Crystal  Symmetry  System  Method  Result  lab value
scandium aluminum oxide (Sc3Al5O12)  Ia-3d, No. 230  -  G0W0@r2SCAN  calculated E_g^dir (G0W0+SOC) 7.06 eV; calculated energy difference between the lowest direct and fundamental quasiparticle gaps (G₀W₀ including spin–orbit coupling) 0.04 eV  -
dysprosium chloride (DyCl3)  C2/m, No. 12  -  DFT-r2SCAN  average volume per atom 32.0 Å^3/atom  DyCl3 (Cmcm): volume = 23.97 Å³/atom (diffraction)
Y2Sc2Ge2O  I4/mmm, No. 139  -  DFT-r2SCAN  modulus of rigidity 64 GPa; Young's modulus 158 GPa  -
In8SiO14  Pmc21  -  DFT-r2SCAN  average volume per atom 15.1 Å^3/atom  -
scandium niobium carbide (ScNb3C4)  C2/m, No. 12  -  DFT-r2SCAN  incompressibility 276 GPa  -
calcium lanthanum oxide (CaLa2O4)  Cmce, No. 64  -  r2SCAN with the gap of HSE06, with independent particles  Im(ñ) of the film at 193 nm 0.59; Re(ñ) of the film at 193 nm 2.86  -
Ca-Ni-In compound CaNiIn2  Cmcm, No. 63  (041) facet, spin polarisation off  r2SCAN+rVV10  γ_surf 1.09 J/m^2  -
La4Cu  I4/m  -  DFT-PBEsol  incompressibility 31 GPa  -
calcium indium oxide (Ca3InO)  Pm-3m, No. 221  -  DFT-r2SCAN  density 3.63 g cm⁻³; ΔE vs. competing phases -2 meV per atom; atomisation energy per atom 3.87 eV/atom; total density of states (TDOS) at E_F 0.62 per eV per atom  -
AgZn2BO4  I-42m, No. 121  -  DFT-r2SCAN  lattice thermal conductivity along the a axis at room temperature from the Boltzmann transport equation with r2SCAN 7.15 W/(m K); κ_L along b at room temperature (r2SCAN, phonon BTE) 7.15 W/(m K); lattice thermal conductivity along the c axis at room temperature (BTE, r2SCAN) 5.25 W/(m K); thermal-conductivity-weighted median phonon mean free path at room temperature from r2SCAN BTE calculations 38.8 nm; isotropic average of the lattice thermal conductivity tensor at room temperature without isotopic disorder (phonon Boltzmann equation, r2SCAN meta-GGA) 6.69 W/(m K); r2SCAN BTE 4ph share of heat-carrying phonon scattering at room temperature 14.5 %  -
silver zirconium telluride (Ag2ZrTe3)  C2/m, No. 12  -  DFT-r2SCAN  modulus of rigidity 17 GPa; Young's modulus 44 GPa  -
CuMg30AlO32  P4/mmm  -  DFT-r2SCAN  lattice thermal conductivity along the a axis at room temperature from the Boltzmann transport equation with r2SCAN 21.62 W/(m K); κ_L along b at room temperature (r2SCAN, phonon BTE) 21.62 W/(m K); lattice thermal conductivity along the c axis at room temperature (BTE, r2SCAN) 20.13 W/(m K); thermal-conductivity-weighted median phonon mean free path at room temperature from r2SCAN BTE calculations 133.5 nm; isotropic average of the lattice thermal conductivity tensor at room temperature without isotopic disorder (phonon Boltzmann equation, r2SCAN meta-GGA) 21.84 W/(m K); r2SCAN BTE 4ph share of heat-carrying phonon scattering at room temperature 6.0 %  -
hexagonal InN  -  -  DFT-r2SCAN  density 6.86 g cm⁻³; atomisation energy per atom 3.69 eV/atom  density = 6.81 g/cm³ (298 K), cohesive energy = 3.99 eV per atom (wurtzite)
BiPdS  P213  -  DFT-r2SCAN  width of the photon-energy range with indefinite permittivity 0.00 eV; C*_ab 4; lightness index L* 74.4; a* 0.00; b* value 4; minimum plasma frequency over polarization directions 2.46 eV  -
Au-Hg-Sn compound Au12HgSn6  R-3, No. 148  -  r2SCAN+rVV10  intermediate-to-maximum principal plasma frequency ratio 1; integrated solar absorptance A_sol of an optically flat surface 27 %; T_vis (daylight, 10 nm thick film) 22 %; quasi-static Q_LSPR (−ε_1/ε_2) at 1064 nm 0.67; reflectance (1064 nm) 77 %; reflectance contrast between polarisations at 1064 nm 4 points  -
lithium vanadium oxide (LiV3O6)  R3, No. 146  -  r2SCAN+U  maximum longitudinal piezoelectric strain coefficient 8.0 pC/N; e_33,max 1.73 C m⁻²; largest thin-film transverse piezoelectric coefficient e31,f 1.41 C m⁻²; d_h 2.07 pC/N; max. piezoelectric shear coefficient d_shear 13.7 pC/N  -
Sc-Pd-In compound Sc2PdIn8  P4/mmm, No. 123  -  DFT-r2SCAN  average volume per atom 22.4 Å^3/atom  -
hafnium titanium oxide (Hf2TiO6)  Pbcn, No. 60  temperature: 300  DFT-r2SCAN  largest eigenvalue of κ_lat (r2SCAN, phonon BTE, T = 300 K) 4.46 W/(m K); isotropic average of the lattice thermal conductivity tensor at room temperature without isotopic disorder (phonon Boltzmann equation, r2SCAN meta-GGA) 3.87 W/(m K); r2SCAN BTE 4ph share of heat-carrying phonon scattering at room temperature 4.0 %; thermal-conductivity-weighted median phonon mean free path at room temperature from r2SCAN BTE calculations 21.4 nm; lattice thermal conductivity along the a axis at room temperature from the Boltzmann transport equation with r2SCAN 4.40 W/(m K); κ_L along b at room temperature (r2SCAN, phonon BTE) 2.61 W/(m K)  -
ordered CuIn0.5Ga0.5Te2  I-4, No. 82  -  AMSET without the carriers' screening of phonons (r2SCAN's bands fitted to HSE06's, with spin-orbit coupling)  n-type Seebeck coefficient S (10¹⁹ cm⁻³, 900 K, AMSET) -245 μV K⁻¹; inverse electron lifetime due to polar phonons in the impurity-free crystal at 900 K 37.6 per ps; polar optical phonon (POP) fraction of intrinsic electron scattering at 900 K 82 %  -
orthorhombic Ta3N5  -  temperature: 300, grain: 20  Boltzmann equation in PET-MAD, on a structure that the potential relaxed and DFT didn't  fractional contribution of the wave-like channel to κ_ph at room temperature from the BTE using a machine-learning potential (MLP) 4.15 %; Γ_4ph/Γ_total of heat-carrying modes (300 K, BTE, ML potential) 7.4 %; phonon mean-free-path at a normalised accumulated thermal conductivity of 0.5 at room temperature (Peierls–Boltzmann equation, ML interatomic potential) 51.5 nm; 300 K lattice thermal conductivity (LTC) along a from the Peierls–Boltzmann equation using a machine-learned potential 15.28 W/(m K); lattice thermal conductivity along the b axis at room temperature from the Boltzmann transport equation with a machine-learning potential 7.87 W/(m K); c-axis phonon thermal conductivity κ_ph at room temperature (Boltzmann transport equation, MLFF) 10.64 W/(m K)  -
cadmium indium sulfide (Cd3In2S6)  R3, No. 146  -  r2SCAN+rVV10  density 4.46 g cm⁻³; ΔE vs. competing phases 60 meV per atom; atomisation energy per atom 3.27 eV/atom  -
scandium hafnium nitride (ScHf3N4)  Pm-3m, No. 221  -  DFT-r2SCAN  modulus of rigidity 184 GPa; Young's modulus 449 GPa  -
tantalum selenide (Ta3Se4)  P6_3/m, No. 176  -  DFT-r2SCAN  ΔH_f -0.84 eV/atom  -
SrPbO2  C2/c  -  r2SCAN+rVV10  net spin moment 0.00 μ_B/atom  -